1. TaNbS4 (space group Cm): PBE+D3(BJ) formation energy per atom -1.17 eV/atom
2. Ga3P2As (space group Imm2), (010) surface, 11.7 Å film: DFT-LDA γ_surf 1.00 J m-2
3. MgGeO3 (space group Cm): GGA-PBEsol atomic volume 10.9 Å³/atom [experiment: MgGeO3 (C2/c): volume = 10.88 Å³/atom (293 K, diffraction)]
4. theta-Al₂Cu (space group I4/mcm), (100) surface plane, 5.9 Å film: DFT-LDA γ_surf 1.54 J m-2
5. CdHgBr4 (space group P-4m2), Te substituting for Br (next to 2 Hg), under +0.75% of biaxial strain in the (001) plane, 1 in 16: PET-OMat-S+D3(BJ) (machine-learned potential) substitution energy 1.71 eV
6. Cd5S3Se2 (space group Cm): PET-MAD-S 1.6 (machine-learned potential) atomic volume 26.7 Å³/atom
7. InAl4P5 (space group Cm): PET-OMat-S (machine-learned potential) atomic volume 21.9 Å³/atom
8. InGa₂SbAs₂ (space group P3m1): GGA-PBE (remark: doubtful) electronic DOS in a window of about ±0.4 eV centered on the Fermi energy 0.037 states/eV per atom
9. In₈Se₅S₃ (space group Pm): PBE0 calculated maximum gap around the Fermi energy 1.890 eV, calculated energy of the lowest unoccupied state relative to the highest occupied state 1.890 eV
10. Cu4Zn (space group I4/m), (110) surface, 4.1 Å film: GGA-PBE γ_surf 1.56 J m-2
11. Ge (space group P6₃/mmc), (0001) surface plane, 12.4 Å film: GGA-PBEsol average distance from each atom to its closest neighbor 2.849 Å, z_max − z_min of the slab's atomic positions 9.425 Å, shortest interatomic distance d_min 2.823 Å
12. PdNiGe (space group P4/nmm), (001) surface, 12.6 Å film: MACE-MPA-0 (machine-learned potential) γ_surf 1.19 J m-2
13. Fe₄MnPdPt₂Ni₈ (space group Fmm2): GGA-PBEsol atomic volume 11.7 Å³/atom
14. Ag (space group Fm-3m), (111) surface plane, 18.7 Å film: rev-vdW-DF2 calculated E_g 0.00 eV [experiment: bulk Ag (Fm-3m): band gap = 0 eV (a metal, no gap)]
15. Na₃CaYSe₄ (space group P-43m), La substituting for Y, 1 in 4: GGA-PBEsol substitution energy -0.45 eV
16. WMoS4 (space group R3m), neutral S vacancy (site 4 of 4), 24-atom cell, from the pure elements: PET-OMat-S+D3(BJ) (machine-learned potential) defect formation enthalpy ΔH_f 3.41 eV